Calculated properties

[rev-vdW-DF2] tetragonal NbVGe2Sb2 in P4mm, neutral antisite antimony on the vanadium sublattice, relative to the pure elements, supercell of 24 atoms (remark: doubtful: it includes the strain energy of another functional's geometry): formation energy = 4.70 eV
[PBEsol+DMFT] rhombohedral Fe3Ga2(10-11) surface in R-3m, d_slab = 6.7 Å: largest long-lived d-shell local moment in the paramagnetic state = 2.438 μB, largest instantaneous d-electron local moment = 2.693 μB
[DFT (r2SCAN)] ZrTiNb2N4 in P3m1, (11-20) surface, 4.5 Å film: γ_surf = 2.59 J/m²
[DFT (r2SCAN)] monoclinic NbMoW4CN5 in Pm: D(E) averaged from about 0.4 eV below to about 0.4 eV above E_F = 0.424 states/eV per atom, enthalpy of mixing ΔH_mix from the Pm end members NbW5CN5 and NbMo5CN5 = -12.57 meV per atom
[hybrid DFT (HSE06)] monoclinic Nb2ZrVB3 in Cm: longitudinal sound velocity v_l (polycrystalline) = 7.201 km/s, transverse elastic wave velocity in the polycrystal = 4.175 km/s, Debye temperature from elastic wave velocities = 580.2 K
[DFT-PBEsol] monoclinic YZr5N6(010) surface in C2/m, d_slab = 9.7 Å: D(E) averaged from about 0.2 eV below to about 0.2 eV above E_F = 0.335 states/eV per atom
[hybrid DFT (HSE06)] rhombohedral Ba2Mg17 in R-3m, neutral magnesium monovacancy (10-fold site), 38-site supercell, μ_Ba at the Ba-rich limit (remark: doubtful: it includes the strain energy of another functional's geometry): formation energy = 0.92 eV
[DFT-PBEsol] tetragonal Cu8In in I4/mmm: bulk elastic modulus = 150 GPa
[DFT (LDA)] monoclinic ScCu9Al2 in C2/m, neutral antisite copper on the aluminum sublattice, 36 atoms/cell: D(E) averaged from about 0.4 eV below to about 0.4 eV above E_F = 0.460 states/eV per atom
[MS-PBEl] Ca3Cu7ZnAg in R-3m (remark: doubtful: it includes the strain energy of another functional's geometry): formation energy per atom = -0.11 eV per atom
[hybrid DFT (HSE06)] trigonal SrMg5Bi4 in P-3m1, lanthanum-for-strontium substitution, site fraction 1/4 (remark: doubtful: the k-mesh, or the interpolation on it, may be too coarse): calculated widest gap in the density of states around E_F = 0.441 eV
[PET-OMAD-S (machine-learned potential)] cubic V3Mo in Fm-3m, tungsten-for-molybdenum substitution, site fraction 1/8: substitutional energy = 0.11 eV
[DFT (r2SCAN)] tetragonal NaCuZnSnS4 in I-4: modulus of rigidity (Hill average) = 19.48 GPa, VRH Young's modulus = 52.54 GPa, enthalpy of mixing ΔH_mix from the I-42m end members Na2ZnSnS4 and Cu2ZnSnS4 = 29.52 meV per atom, ν_VRH = 0.349, longitudinal sound velocity v_l (polycrystalline) = 4.731 km/s, transverse elastic wave velocity in the polycrystal = 2.280 km/s
[DFT (LDA)] tetragonal Mg2AuIn in P4/mmm, lead-for-indium substitution, site fraction 1/8 (remark: doubtful: it includes the strain energy of another functional's geometry): substitutional energy = 0.17 eV
[PET-OMat-S (machine-learned potential)] cubic HfNiGe in F-43m, neutral nickel monovacancy, relative to the pure elements, supercell of 24 atoms: formation energy = 1.69 eV
[DFT (r2SCAN)] alpha-V2O5(100) surface in Pmmn, d_slab = 8.8 Å: mean nearest-neighbour (NN) spacing = 1.678 Å, film thickness (nucleus to nucleus) = 7.811 Å, shortest interatomic contact = 1.572 Å
[hybrid DFT (HSE06)] Nb6WRh in I4/mmm, (100) surface, 11.4 Å film: calculated energy gap = 0.00 eV
[hybrid DFT (HSE06)] tetragonal CrAl3 in I4/mmm, manganese-for-chromium substitution, site fraction 1/8: substitutional energy = 0.05 eV
[DFT (r2SCAN)] hexagonal TiCoAl(10-10) surface in P-62m, d_slab = 19.9 Å (remark: doubtful: the cells may differ in a second way, such as a distortion that only some of them made, so their differences needn't come from the stated change): magnetic moment = 0.15 μB/atom
[DFT-PBEsol] anti-B-sesquioxide-type Mg3N2 in C2/m, neutral Mg vacancy (site 4 of 5), 45-atom cell: calculated widest gap in the density of states around E_F = 1.430 eV, calculated energy gap between occupied and unoccupied states = 0.000 eV; vs expt.: undoped Mg3N2 (Ia-3): band gap 2.8 eV
[HSE06+D3] orthorhombic YFBr2 in Immm, two-dimensional structure, N = 3 layers: E_vac − E_CBM = 3.35 eV
[HSEsol] Ti2MoAl, (110) film, about 14 Å thick: D(E) averaged from about 0.2 eV below to about 0.2 eV above E_F = 0.681 states/eV per atom
[hybrid DFT (HSE06)] monoclinic InAlAsSb in Pm, phosphorus-for-antimony substitution (next to 1 Al and 3 In), site fraction 1/6: substitutional energy = -0.54 eV
[AM05] tetragonal MgIn2Ga2 in P4/mbm, mercury-for-indium substitution, site fraction 1/12: D(E) averaged from about 0.4 eV below to about 0.4 eV above E_F = 0.438 states/eV per atom